SrS·2H2O [P4mm] by r2SCAN+rVV10 → calculated density 2.89 g/cm³, E_hull (compound itself excluded from the hull) 12 meV atom⁻¹, cohesive energy (E_coh) 3.92 eV/atom
rhombohedral Ta3C2N [No. 166], Vac_N[0] defect by r²SCAN → neutral vacancy formation energy E_f for the highest-electronegativity element 2.10 eV, net moment change per monovacancy (ΔM_vac) 0.00 μ_B
CaIr3Si2 [P6/mmm] by r²SCAN → magnetic moment 0.0 Bohr magnetons per atom
trigonal LaPrN2 [No. 156] by HSE (remark: 4f levels left out) → computed minimum direct band gap 2.41 eV
rhombohedral Hg3AlAsTe3 [No. 160] by r2SCAN+rVV10 → G 14 GPa, Young modulus 39 GPa
Sr3Os2O9 [R-3m] by GGA-PBE → calculated density 7.23 g/cm³, E_hull (compound itself excluded from the hull) -14 meV atom⁻¹, cohesive energy (E_coh) 5.48 eV/atom, Fermi-level density of states 0.38 per eV per atom
kagome CsTi3Bi5 by GGA-PBEsol → mean atomic volume 30 Å³/atom
tetragonal K2NiPdF6 [No. 125] by r2SCAN+U → largest site-resolved magnetic moment 1.72 μ_B, μ_0M_s 0.00 T, ferromagnetic stabilization energy relative to the lowest competing magnetic order -172 meV per magnetic atom
trigonal SrHf(BO3)2 [No. 163] by r²SCAN → magnetic moment 0.0 Bohr magnetons per atom
tetragonal Sr2CoO3Cl [No. 107] by HSE → largest site-resolved magnetic moment 2.79 μ_B, μ_0M_s 0.00 T, ferromagnetic stabilization energy relative to the lowest competing magnetic order -190 meV per magnetic atom [experiment: Sr2CoO3Cl (P4/nmm): ordered moment = 2.82 μB (for Co, 3 K, neutron powder diffraction)]
orthorhombic Rb2AgVSe4 [No. 70] by HSE → computed minimum direct band gap 2.10 eV
rhombohedral Na4HgP2 [No. 166] by r2SCAN+rVV10 → computed E_g 1.2 eV
NaYS2 [R-3m] by r2SCANh → magnetic moment 0.0 Bohr magnetons per atom
orthorhombic CuGe4P3 [No. 25] by r²SCAN → calculated density 4.63 g/cm³, E_hull (compound itself excluded from the hull) 15 meV atom⁻¹, cohesive energy (E_coh) 3.79 eV/atom, Fermi-level density of states 0.04 per eV per atom
orthorhombic Sc2S3 (scandium(III) sulfide) [No. 70], start: r²SCAN by GW (G₀W₀@r2SCAN) → computed E_g 2.5 eV [experiment: band gap = 2.8 eV]
hexagonal MnP (manganese phosphide) [No. 187] by r²SCAN → calculated density 4.87 g/cm³, E_hull (compound itself excluded from the hull) 156 meV atom⁻¹, cohesive energy (E_coh) 3.71 eV/atom, Fermi-level density of states 0.28 per eV per atom [experiment: MnP (Pnma): density = 5.706 g/cm³ (X-ray)]
V2F5 [C2/c] by r2SCAN+U → largest site-resolved magnetic moment 2.19 μ_B, μ_0M_s 0.66 T, ferromagnetic stabilization energy relative to the lowest competing magnetic order 2 meV per magnetic atom
hexagonal CrPS3 [No. 173] by GGA-PBE → formation energy from the elements -0.4 eV/atom
tetragonal Na4NpO5 [No. 87] by GGA-PBE → mean atomic volume 14 Å³/atom [experiment: volume = 13.10 Å³/atom (298 K, diffraction)]
HgMnO3 [R-3c] by HSE → spin-alignment-induced bandgap narrowing in HSE06 0.19 eV, HSE06 band gap E_g for ferromagnetic ordering 0.93 eV
trigonal PtCuAl3 [No. 156] by GGA-PBE → magnetic moment 0.0 Bohr magnetons per atom
double perovskite Sr2SmNbO6 by r²SCAN → calculated density 5.88 g/cm³, E_hull (compound itself excluded from the hull) -10 meV atom⁻¹
monoclinic (C4H4N2)(C2Br4) [No. 14] by r2SCAN+rVV10 → calculated density 2.81 g/cm³, E_hull (compound itself excluded from the hull) 381 meV atom⁻¹, cohesive energy (E_coh) 4.30 eV/atom
monoclinic Mn5O8 [No. 12] by HSE → electronic band gap at the HSE06 level 2.30 eV
orthorhombic CsFeS2 [No. 71] by r2SCAN+rVV10 → largest site-resolved magnetic moment 3.24 μ_B, μ_0M_s 0.00 T
monoclinic Pb2(BF4)IF2 [No. 8] by optB86b-vdW → calculated density 6.09 g/cm³, E_hull (compound itself excluded from the hull) 4 meV atom⁻¹
TaFe2Co [F-43m] by r²SCAN → largest site-resolved magnetic moment 3.08 μ_B, μ_0M_s 1.33 T, spin polarization ratio at the Fermi energy (absolute value) 53 %, ferromagnetic stabilization energy relative to the lowest competing magnetic order 139 meV per magnetic atom
trigonal Li3NdSb2 [No. 164] by r²SCAN → calculated density 5.05 g/cm³, E_hull (compound itself excluded from the hull) -21 meV atom⁻¹, Fermi-level density of states 0.01 per eV per atom
tetragonal CsZn4TlSb4 [No. 79] by r²SCAN → magnetic moment 0.0 Bohr magnetons per atom
trigonal LiCo3O4 [No. 164] by r2SCAN+U → formation energy from the elements -1.4 eV/atom
tetragonal AcAu2 [No. 139] by r²SCAN → magnetic moment 0.0 Bohr magnetons per atom
rhombohedral Ac2SeF4 [No. 166] by r2SCANh → computed E_g 4.9 eV